First-principles data

Task: estimate the DFT-LDA result for C6H2B2Cl2Se4 [P-1] (remark: doubtful).
Answer: directional harmonic mean hole mass ⟨1/mh*⟩⁻¹ 3.013 m₀

Q: What does r2SCAN meta-GGA give for N₃O₆TlZn [R3]?
A: The mean atomic volume is 12.4 Å3/atom.

Task: estimate the r2SCAN meta-GGA result for Ag₂CoY₈ [C2/m].
Answer: shortest Ag–neighbor distance in the first coordination shell 2.871 Å and longest Ag bond length in the first coordination shell 3.395 Å

Q: What does HISS give for AgCuNi₈Sn₂ [P3m1]?
A: The N(E) within ~0.4 eV of EF is 0.458 states/eV per atom.

Q: What does SCAN give for Ge₂NiRuSr [I4̄m2] (under biaxial strain of +1.6% in the (100) plane)?
A: The N(E) within ~0.2 eV of EF is 0.322 states/eV per atom.

Task: estimate the r2SCAN+D3(BJ) result for InSbSeTe₂ [R3m] (under 8 GPa pressure).
Answer: computed energy gap 0.00 eV

Task: estimate the rVV10 result for VNbMoMn [P42/mmc].
Answer: N(E) within ~0.2 eV of EF 0.686 states/eV per atom

Q: What does r2SCAN meta-GGA give for AuCd₂In₂Ru [P4/mmm]?
A: The ΔEf is -0.01 eV per atom.

Q: What does AM05 give for fcc iron (ε_[110] = -0.5%, uniaxial)?
A: The N(E) within ~0.2 eV of EF is 1.205 states/eV per atom, the average electron speed at the Fermi level is 3.166 10⁵ m/s, the spin polarization near the Fermi level is -4.70 %, the maximum local spin moment is 2.335 Bohr magnetons, the strain energy per atom is -26.73 meV per atom and the stress along the uniaxial loading direction (positive for tension) is 12.02 GPa.
When unstrained Fe (fcc, Fm-3m) is measured, the ordered moment is 0.7 μB (for Fe, metastable fcc phase).

Q: What does r2SCAN+SOC give for CeRbS₂ [R3̄m] (shear strain of +2.25% between the [112̄0] and [0001] directions)?
A: The magnetization M is 0.25 μB per atom.

Q: What does r2SCAN meta-GGA give for Ca₃Hf₂Se₇ [I4/mmm]?
A: The ΔEf is -1.63 eV per atom.

Q: What does GGA-PBEsol give for CuO₇ScV₂ [C2] (remark: doubtful: it relaxed to a cell whose proportions differ from the given one's by over 8%)?
A: The directional harmonic mean hole mass ⟨1/mh*⟩⁻¹ is 4.091 m₀.

Task: estimate the r2SCAN meta-GGA result for La2CuSn6 [Amm2] (+2% biaxial strain in the (001) plane).
Answer: N(E) within ~0.2 eV of EF 0.285 states/eV per atom, strain energy per atom 7.752 meV per atom and half-trace of the in-plane stress tensor (compression negative) 2.312 GPa

Task: estimate the PET-OMat-S (machine-learned potential) result for AgAuCu₃In [P3m1].
Answer: softest optical mode frequency at q = 0 (negative if unstable) 57.37 1/cm

Q: What does MACE-MPA-0 (machine-learned potential) give for epsilon-tantalum nitride [P6̄2m] (uniaxial [11̄00] strain of +3%, laterally clamped)?
A: The strain energy per atom is 13.06 meV per atom and the stress along the uniaxial loading direction (positive for tension) is 11.83 GPa.

Q: What does PBEsol+DMFT give for NiAu3In [I4mm] (at 10 GPa)?
A: The computed energy gap is 0.00 eV.

Q: What does HSE12s give for BiCoRh₂ [I4/mmm] (120° spiral spin structure)?
A: The magnetization M is 0.00 μB per atom.

Task: estimate the HSE06+D3 result for C₂H₆Cl₅SeTa [Cmc2₁] (under 2 GPa pressure).
Answer: mean atomic volume 15.6 Å3/atom

Q: What does GGA-PBEsol give for MnCo3Ga2 [P-3m1] (at 1.5 GPa)?
A: The mean atomic volume is 11.4 Å3/atom.

Task: estimate the GGA-PBEsol result for β-WB [Cmcm] (+1.6% uniaxial strain along [010]).
Answer: mean atomic volume 10.3 Å3/atom
As measured, unstrained WB (I41/amd) has a volume of 10.27 Å³/atom (diffraction).

Task: estimate the r2SCAN meta-GGA result for Pt6AgAu [P4/mmm] (+3% biaxial strain in the (001) plane, other dimensions held) (remark: doubtful).
Answer: strain energy per atom 38.88 meV per atom

Task: estimate the PBEsol+DMFT result for Ag₃F₇Ni₂ [I4/mmm] (under 16 GPa pressure).
Answer: largest paramagnetic-state d-shell local moment at long times 1.909 Bohr magnetons and largest unscreened (instantaneous) d-shell local moment 1.932 Bohr magnetons

Task: estimate the rVV10 result for Pt₂S₃Se₃Sn [P3m1].
Answer: mean atomic volume 21.9 Å3/atom

Q: What does HSE06 hybrid DFT give for W3Si2 [P4/mbm]?
A: The N(E) within ~0.2 eV of EF is 0.347 states/eV per atom.

Task: estimate the rev-vdW-DF2 result for Hg₃PbS₂Se₂ [Fmm2].
Answer: computed energy gap 0.74 eV

Task: estimate the MACE-MPA-0 (machine-learned potential) result for Fe₂Ir₂Pd₃Pt [Pmmm].
Answer: ΔEf -0.01 eV per atom

Task: estimate the EAM (force field) result for CoNiTa₄ [Cccm].
Answer: bulk elastic modulus 163 GPa

Q: What does PBEsol+SOC give for CoFeGa [I4mm]?
A: The N(E) within ~0.2 eV of EF is 0.702 states/eV per atom, the maximum local spin moment is 2.216 Bohr magnetons and the largest magnitude of the atomic orbital moment μL is 0.054 Bohr magnetons.

Q: What does GGA-PBEsol give for BaFeLaO₆Ti [I4̄] (remark: not the ground state)?
A: The maximum local spin moment is 3.915 Bohr magnetons and the median photon energy hν for optical transitions is 5.227 eV.

Q: What does BEEF-vdW give for CdCu₂Sc₄Zn [R3̄m] (under biaxial strain of -1.5% in the (0001) plane)?
A: The computed energy gap is 0.00 eV.

Task: estimate the PET-OMat-S (machine-learned potential) result for Be₃S₄Te₂Zn₃ [P3m1] (under biaxial strain of -1.5% in the (0001) plane).
Answer: strain energy per atom 4.162 meV per atom and half-trace of the in-plane stress tensor (compression negative) -2.250 GPa

Q: What does HISS+SOC give for MgHg4SeTe4 [Imm2]?
A: The computed energy gap is 0.51 eV.